When MgCd2ZnS4 [P3m1, no. 156] (+1.5% biaxial strain in the (0001) plane) is calculated with PBEsol, the unit cell dimension a is 4.059 angstrom, the c-axis lattice parameter is 13.00 angstrom, the mass density is 3.962 g/cm³, the average nearest-neighbor distance ⟨d_NN⟩ is 2.430 angstrom, the shortest bond length from S to its first coordination sphere is 2.324 angstrom and the maximum distance from S to its first-shell neighbors is 2.529 angstrom.
We ran PBE on Mg4SeTe3 [P3m1] (+0.75% biaxial strain in the (0001) plane) and found that its static k value is 8.2.
We ran r2SCAN on La2YAl3O9 [P4/mmm, no. 123] and found that its unit cell dimension a is 3.753 angstrom, its c-axis lattice parameter is 11.26 angstrom, its mass density is 6.196 g/cm³ and its average nearest-neighbor distance ⟨d_NN⟩ is 2.021 angstrom.
We ran MEAM (force field) on hcp Mg (+3% biaxial strain in the (10-10) plane) and found that its mean atomic volume is 24.1 Å³ per atom. As measured, unstrained Mg (P63/mmc) has a volume of 23.79 Å³/atom (diffraction).
We ran PBE on B3AlP2Sb2 [Amm2, no. 38] and found that its lowest optical phonon frequency at Γ (imaginary shown as negative) is 55.61 cm^-1.
We ran PBE on delta-Al3Ni2 [P-3m1, no. 164] (+1.6% uniaxial strain along [0001]) and found that its mean ε_trans is -0.288 %.
When TaWCN [Pmm2, no. 25] (+2% biaxial strain in the (001) plane) is calculated with PBE, the density of electronic states g(E) within roughly 0.2 eV on either side of the Fermi level is 0.067 states/eV per atom.
We ran PBEsol on rock-salt ZrN [Fm-3m] (+1.5% uniaxial strain along [001], other dimensions held) (remark: without LO-TO splitting) and found that its highest-frequency Γ mode without LO–TO splitting is 499 cm^-1.
When TiNbSi4 [F222, no. 22] (-2.25% biaxial strain in the (001) plane) is calculated with PBE, the calculated E_gap is 0.00 eV.
We ran RPBE on Ni4FeRu3 [R-3m, no. 166] (at 5 GPa) and found that its mean atomic volume is 12.2 Å³ per atom.
We ran EAM (force field) on B2 TiCo [Pm-3m] and found that its mean atomic volume is 14.2 Å³ per atom.
When elpasolite Cs2LiLaCl6 [Fm-3m, no. 225] is calculated with PBE (remark: without LO-TO splitting), the highest-frequency Γ mode without LO–TO splitting is 262 cm^-1.
We ran PBEsol on Ta5TiC6 [Cmmm] (-0.75% uniaxial strain along [100]) and found that its mean atomic volume is 10.7 Å³ per atom.
When GeSi4C [P3m1, no. 156] is calculated with PBEsol, the mean atomic volume is 17.3 Å³ per atom.
When MgCNi3 [Pm-3m] (+0.8% uniaxial strain along [001]) is calculated with LAK, the calculated E_gap is 0.00 eV. When unstrained MgCNi3 (perovskite, Pm-3m) is measured, the band gap is 0 eV (a metal, no gap).
We ran PBEsol on In2MnGeTe5 [P3m1, no. 156] (remark: doubtful: it includes the strain energy of another functional's geometry) and found that its E_f is -0.15 eV/atom.
When BaSrTi2O6 [P4/mmm] (-1% biaxial strain in the (110) plane) is calculated with PET-MAD-S 1.6 (machine-learned potential), the elastic strain energy is 2.923 meV/atom and the average in-plane normal stress (+ tensile, − compressive) is -3.830 GPa.
When MgAg3 [Pm-3m] (on the lattice of MgPd3) is calculated with PBEsol, the density of electronic states g(E) within roughly 0.2 eV on either side of the Fermi level is 0.266 states/eV per atom, the average band velocity magnitude at E_F is 12.47 10⁵ m/s, the G_VRH is 52.48 GPa, the Young's modulus (Voigt–Reuss–Hill average) is 143.5 GPa, the single-crystal elastic constant C11 is 213.8 GPa and the single-crystal elastic constant C12 is 164.0 GPa.
We ran LDA on Fe3Pd [R-3m] and found that its magnetization M is 2.05 μB/atom.
We ran r2SCAN+rVV10 on In3GaTeSe3 [P3m1] and found that its effective mass of electrons is 0.10 mₑ.
We ran PBE on Sc4AlN5 [C2/m, no. 12] (+2% biaxial strain in the (010) plane, other dimensions held) and found that its average nearest-neighbor distance ⟨d_NN⟩ is 2.214 angstrom, its shortest bond length from Sc to its first coordination sphere is 2.227 angstrom and its maximum distance from Sc to its first-shell neighbors is 2.351 angstrom.
When CoNi3GeSi3 [Pm, no. 6] (+6.75% shear strain between [100] and [010]) is calculated with GFN1-xTB (tight binding) (remark: doubtful: it relaxed to a cell whose proportions differ from the given one's by over 8%), the elastic strain energy is 10.66 meV/atom and the τ is 3.756 GPa.
We ran PBE on Ga4AsSb3 [Fmm2] and found that its E_f is -0.19 eV/atom.
When B4 MgO is calculated with r2SCAN, the single-crystal elastic constant C33 is 122.3 GPa, the single-crystal elastic constant C44 is 65.93 GPa, the Voigt-Reuss-Hill Poisson ratio ν_VRH is 0.331, the longitudinal wave velocity of the polycrystalline aggregate is 8.100 km s⁻¹, the transverse elastic wave velocity in the polycrystal is 4.074 km s⁻¹ and the Debye characteristic temperature from elastic data is 598.9 K. In the lab, MgO (Fm-3m) shows a Debye temperature of 941 K. In the lab, MgO (periclase, Fm-3m) shows a longitudinal speed of sound of 9.7 km/s (298 K, isotropic aggregate (VRH)) and a transverse speed of sound of 6.01 km/s. In the lab, MgO (phase not stated) shows a Poisson's ratio of 0.18 (zero pressure).